Computed values

MS2 predicts that barium aluminum gallium silicide (BaAl₂GaSi) (I4mm) has a density of states within about 0.4 eV of the Fermi level of 0.400 states/eV per atom.

PBEsol gives calcium platinum arsenide (CaPtAs) (P6̄m2) (on the lattice of LaPtAs) a resistivity at 300 K of 30.5 μΩ cm.

r²SCAN predicts that yttrium tin telluride (Y₂SnTe₄) (C2/m) (remark: doubtful) has an electron effective mass of 0.30 m_e.

MS-B86bl gives the Ru-Ni compound RuNi (P3̄m1) a density of states within about 0.2 eV of the Fermi level of 1.275 states/eV per atom and a mean Fermi velocity of 2.916 10⁵ m/s.

r²SCAN predicts that rutile SnO2 (P42/mnm) (-3% uniaxial strain along [001]) has a lattice constant a of 4.817 Å, a lattice constant c of 3.111 Å, a density of 6.933 g/cm³, a mean distance to the nearest neighbour of 2.047 Å, a shortest distance from Sn to its first shell of neighbours of 2.047 Å and a longest distance from Sn to its first shell of neighbours of 2.075 Å. Measurements on unstrained SnO2 (cassiterite, P42/mnm) find a density of 6.993 g/cm³. Measurements on unstrained SnO2 (tetragonal, P42/mnm) find a = 4.738, c = 3.187 Å.

r2SCAN+rVV10 predicts that BN (Fmm2) has a volume of 8.9 Å³/atom. Experimentally, BN (F-43m) has a volume of 5.91 Å³/atom (diffraction).

HSE06 predicts that LaYCu2O4 (P-3m1) has a calculated band gap of 3.90 eV.

r2SCAN+D3(BJ) gives lithium niobium oxide (LiNbO₃) (P1̄) a static dielectric constant of 15.9. In experiments on LiNbO3 (R3c), the static permittivity is 28 (single crystal, 298 K, component along modulating field).

PBEsol gives aluminum bismuth oxide (AlBiO₄) (Cmmm) (remark: without LO-TO splitting) a highest zone-center phonon of 690 cm-1.

PBEsol gives the Ta-W-Cu compound TaWCu₂ (Pm) a density of 14.58 g/cm³, a mean distance to the nearest neighbour of 2.518 Å, a lattice constant a of 2.588 Å, a lattice constant b of 4.203 Å, a lattice constant c of 5.307 Å and a β of the conventional cell of 103.9 °.

r²SCAN predicts that CuAg₃Ge₂Se₂Te₄ (P1) has a density of 5.885 g/cm³, a mean distance to the nearest neighbour of 2.539 Å, a lattice constant a of 7.016 Å, a lattice constant b of 7.410 Å, a lattice constant c of 7.493 Å and a mean distance from Ag to its 4 nearest neighbours of 2.752 Å.

PET-OMat-S (machine-learned potential) gives ordered ZnS₀.₇₅Te₀.₂₅ (P4̄m2) a volume of 22.4 Å³/atom.

r2SCAN+rVV10 gives the Ni-Au-Li compound NiAu₄Li (P4/mmm) a formation energy of -0.12 eV/atom.

MS-PBEl predicts that gold silicide (AuSi) (Immm) has a density of states within about 0.2 eV of the Fermi level of 0.228 states/eV per atom and a mean Fermi velocity of 7.712 10⁵ m/s.

LDA gives the Fe-Ir compound FeIr₅ (Cmmm) (+2.4% uniaxial strain along [100]) a density of states within about 0.4 eV of the Fermi level of 1.159 states/eV per atom and a largest spin moment on one atom of 1.879 μB.

PBEsol gives cesium niobium sulfide (CsNbS₃) (Amm2) a volume of 27.6 Å³/atom.

r2SCAN+D3(BJ) predicts that AgAl₃As₂Te₂ (P4̄m2) (+1.6% biaxial strain in the (100) plane) has a calculated band gap of 1.07 eV.

PBEsol gives the Rh-Ni-Hg compound RhNiHg₂ (P4/mmm) an elastic Debye temperature of 247.5 K.

LDA gives SiO₂ (C2) (+1.5% uniaxial strain along [100], other dimensions held) a calculated smallest direct gap of 5.644 eV. When unstrained SiO2 (P42/mnm) is measured, the optical gap is 8.75 eV (single crystal, 290 K, optical absorption threshold).

HSE06 gives zirconium titanium silicide (ZrTiSi) (P6̄2m) a formation energy of -0.89 eV/atom.

PBEsol gives the Fe-Pt-Co compound Fe₃PtCo₂ (Cmmm) a shear modulus (Hill average) of 76.24 GPa, a Young's modulus (Hill average) of 203.1 GPa, a largest spin moment on one atom of 2.624 μB, a Poisson's ratio (Hill average) of 0.332, a longitudinal speed of sound in a polycrystal of 5.173 km/s and a transverse speed of sound in a polycrystal of 2.593 km/s.

HISS predicts that BeB2C2 (Pnnm) has a volume of 7.4 Å³/atom.

HSE06+D3 gives Se₅S₃ (P1) a volume of 30.4 Å³/atom.

PET-OMat-S (machine-learned potential) predicts that Zn2AlNO2 (Cmc21) has a lowest optical phonon at the zone centre (negative if imaginary) of 109.1 cm⁻¹, a mean lattice thermal conductivity at 300 K of 19.82 W/(m K) and a mean lattice thermal conductivity at 300 K with a single isotope of each element of 20.96 W/(m K).